According to r2SCAN meta-GGA, the (20$\bar{1}$) face of Sc$_{4}$Pt$_{2}$In$_{5}$ (P2/m, #10) has a surface formation energy of 1.2 J/m2.

At the r2SCAN meta-GGA level, antiperovskite Mn$_{3}$NiN (Pm$\bar{3}$m, #221) shows an elastic shear modulus of 85 GPa and an E-modulus of 212 GPa.

According to r²SCAN+DMFT on the frontier bands at 600 K, paramagnetic, alpha-Sr2CrO4 (I4/mmm) (bands: r2scan, kelvin: 600) has a persistent local magnetic moment along one axis in the paramagnetic state (frontier-band DMFT) of 2 Bohr magnetons.

At the r²SCAN+rVV10 level, Mg$_{2}$Cd$_{3}$TeS$_{4}$ (I$\bar{4}$m2, #119) shows a density of 4.16 g cm⁻³, an energy relative to competing phases of 51 meV per atom and a cohesive energy of the solid of 3.29 eV per atom.

At the r2SCAN meta-GGA level, Sr$_{2}$La$_{2}$MgSn$_{3}$O$_{12}$ (P1, #1) shows a magnetic moment of 0.0 μB/atom.

According to r²SCAN+rVV10, the (0001) face of Rh$_{3}$Tl$_{2}$S$_{2}$ (R$\bar{3}$m, #166) has a surface formation energy of 0.8 J/m2.

According to HSE06+D3, ScSb3Te6 (R-3m) has a calculated energy gap of 0.7 eV.

According to r2SCAN meta-GGA, Y$_{3}$BiO$_{7}$ (Cmcm, #63) has a r2SCAN-BTE phonon thermal conductivity at room temperature, maximised over all directions of 3.46 W/(m·K).

According to r2SCAN meta-GGA, Sr$_{4}$In$_{3}$Ge (Pmm2, #25) has a transport spin polarization (negative if minority spins dominate) of 0.00 %, a smallest principal value of the plasma frequency tensor of 0.48 eV, an ω$_{p}$ (maximum over directions) of 1.93 eV, a ρλ product of 89.2 10⁻¹⁶ Ω m², a ρ$_{0λ}$ along the optimal transport axis of 50.1 10⁻¹⁶ Ω m² and a resistivity scaling figure of merit ρ$_{0}$ × λ (worst axis) of 421.0 10⁻¹⁶ Ω m².

According to Boltzmann equation in r²SCAN+U, MnTeO$_{3}$ (Pnma, #62) has a relative contribution of phonon coherences to the lattice thermal conductivity at room temperature (BTE, r2SCAN+U) of 18.94 % and a mean fractional linewidth ⟨Γ/ω⟩ at room temperature from the r2SCAN+U phonon Boltzmann equation of 4.33 %.

According to r2SCAN meta-GGA, the (031) face of ordered Hf$_{0.125}$Zr$_{0.875}$ (Immm, #71) has a surface formation energy of 2.0 J/m2.

According to r2SCAN meta-GGA, LiBC$_{4}$N$_{4}$ (P$\bar{4}$3m, #215) has a high-frequency dielectric constant of 2.14, a min ω$_{opt}$(Γ) of 69 cm⁻¹ and a highest Γ-point phonon frequency including LO–TO splitting of 2334 cm⁻¹.

According to r²SCAN+rVV10, Nd$_{2}$O$_{2}$(O$_{2}$) (C2/m, #12) has a density of 6.75 g cm⁻³ and an energy relative to competing phases of -69 meV per atom.

At the r²SCAN+U level, Mg$_{2}$CoTa$_{2}$O$_{8}$ (C2/c, #15) (remark: the magnetic order is undecided) shows a site magnetic moment (max.) of 2.62 Bohr magnetons, a volume magnetization μ$_{0M}$ of 0.24 T and a magnetic energy difference ΔE = E$_{other}$ − E$_{FM}$ (lowest-energy other order) of 0.0 meV per magnetic atom.

According to HSE06 hybrid DFT, ScGaO$_{3}$ (Pna2$_{1}$, #33) has a calculated min. direct gap of 5.41 eV.

According to HSE06 hybrid DFT, Cs$_{4}$MgF$_{6}$ (R$\bar{3}$c, #167) has a calculated energy gap of 7.2 eV.

At the r2SCAN meta-GGA level, Mg5Tl2 (Ibam) shows a V/N of 23 Å³ per atom.

According to HSE06 hybrid DFT, NaBa$_{3}$RuO$_{6}$ (R$\bar{3}$c, #167) has a calculated min. direct gap of 2.95 eV.

At the r2SCAN meta-GGA level, Y$_{2}$MoO$_{6}$ (P2/c, #13) shows a calculated energy gap of 2.8 eV.

According to r2SCAN meta-GGA, AgZn$_{2}$AlSe$_{4}$ (I$\bar{4}$, #82) has an ion-clamped dielectric constant (r²SCAN) of 6.35.

According to r2SCAN meta-GGA, LaIrO$_{5}$ (P$\bar{1}$, #2) has a V/N of 15 Å³ per atom.

At the r²SCAN, with independent particles level, Ni3InGe2 (P6/mmm) shows an optical constant k of the film at 193 nm of 2.33 and a n$_{film}$(193 nm) of 1.43.

According to Eliashberg theory (on r²SCAN's linear response, with PBEsol's spin-orbit correction), YHg$_{3}$ (P6$_{3}$/mmc, #194) has a Sommerfeld coefficient γ (r2SCAN, SOC-corrected where applicable) of 8.05 mJ/(mol K²), a T$_{c}$ (anisotropic Eliashberg, r2SCAN, any SOC correction included) of 2.0 K, a λ of 0.73, an isotropic Eliashberg T$_{c}$ (r2SCAN, SOC-corrected where applicable) of 2.0 K, a clean-limit λ$_{L}$ (r2SCAN, SOC-corrected where applicable) of 53 nm and a coherence length ξ of the defect-free superconductor from r2SCAN, with any correction for spin-orbit interaction of 255 nm.

At the HSEsol level, Bi$_{2}$MgSnO$_{6}$ (R3, #146) shows a V/N of 13 Å³ per atom.

At the AMSET without the carriers' screening of phonons (r²SCAN's bands fitted to HSE06's, with spin-orbit coupling) level, Cu$_{2}$Al$_{2}$TeSe$_{3}$ (C2, #5) shows a μ$_{e}$ (AMSET, 900 K) of 112 cm²/(V s), an n-type PF_max at 900 K calculated with AMSET of 8.5 μW/(cm K²), an AMSET-predicted Seebeck coefficient α at 900 K for 10¹⁹ cm⁻³ electron doping of -235 μV K⁻¹, a maximum n-type thermoelectric figure of merit at 900 K for an assumed κ$_{L}$ of 0.54, a μ$_{e}$ (AMSET, 900 K, second-best axis) of 113 cm²/(V s) and a polar optical phonon scattering rate of electrons in the pure crystal at 900 K of 66.7 per ps.

According to r²SCAN, for the best-conducting or the mean polarisation, Sc$_{4}$Bi$_{3}$Se (R$\bar{3}$m, #166) (remark: above a zero of ε1 at 0.75 eV that is too damped to count) has a lowest plasmon energy for the most conductive or the average polarisation of 15.72 eV.

According to r2SCAN meta-GGA, Ba$_{4}$Sn$_{2}$Bi$_{5}$ (I4/mmm, #139) has a magnetic moment of 0.0 μB/atom.

At the r2SCAN meta-GGA level, the (100) face of Nb$_{2}$NiSi$_{2}$ (P4/mbm, #127) (no spin) shows a surface formation energy of 2.0 J/m2.

At the r2SCAN meta-GGA level, SnSe$_{2}$ (Pa$\bar{3}$, #205) shows a V/N of 25 Å³ per atom. In experiments on SnSe2 (P-3m1), the volume is 25.74 Å³/atom (diffraction).

At the Meep, on r²SCAN+rVV10 level, Pd$_{2}$SbTe (P$\bar{6}$m2, #187) shows a dense L/S contrast of the mask of 94.2 % and a mask-induced best-focus difference between two pitches of 10.2 nm.

At the r²SCAN+U+rVV10, with HSE06's ε∞ level, V3MoO6 (R32) shows a largest g$_{33}$ over all crystal orientations of 0.5 mV m/N, a maximum thickness-mode coupling k_t² for longitudinal bulk acoustic waves of 0.0 %, a max. thickness-shear k² of 0.0 % and a highest thin-film figure of merit for energy harvesting (e31,f²/ε) of 0.1 GPa.

According to r²SCAN with the coupling to phonons, Rh$_{3}$S$_{8}$ (R$\bar{3}$, #148) has a Sommerfeld coefficient γ (r2SCAN, SOC-corrected where applicable) of 15.20 mJ/(mol K²).